Simulation summary

| compound | space group | experiment | functional | result |
|---|---|---|---|---|
| CCl3Cs4NO(213) | I4mm | - | DFT (r2SCAN) | surface formation energy 0.15 J/m^2 |
| O2SrZn | Pnma | - | r2SCAN+U | net magnetic moment μ 0.00 μB/atom |
| Be2O8P2V | P2_1/c | - | r2SCAN+U | V/N 10.4 A^3/atom |
| O3VY | P6_3mc | O3VY (Pnma): volume 11.14 Å³/atom (diffraction) | r2SCAN+U | V/N 12.8 A^3/atom |
| ZnAl2Si2 | P2/c | - | DFT (r2SCAN) | E_form 0.04 eV atom⁻¹ |
| AlLa2Mg | Fm-3m | - | DFT (r2SCAN) | ρ_calc 4.67 g cm⁻³; energy above the convex hull of competing phases 24 meV/atom; cohesive energy Ec 3.56 eV atom⁻¹; DOS at the Fermi level 0.74 per eV per atom |
| GaInO6V2 | C2/m | - | r2SCAN+U | energy above the convex hull of competing phases 6 meV/atom |
| BaN2Ni2(114) | I4/mcm | - | DFT (r2SCAN) | surface formation energy 0.73 J/m^2 |